Computed values

[evGW@r2SCAN] ScCl₃ (R-3): computed band gap = 8.10 eV
[HSE06] inverse perovskite Sc₃AlN: computed band gap = 0.00 eV
[r2SCAN+SOC] V₃W₂ (R-3m): computed band gap = 0.00 eV
[HSE06] CaAuLi (Imm2), in the CaAuAg lattice: computed band gap = 0.00 eV; vs experimental value: unstrained CaAuLi (Pnma): band gap = 0 eV (metallic, no gap)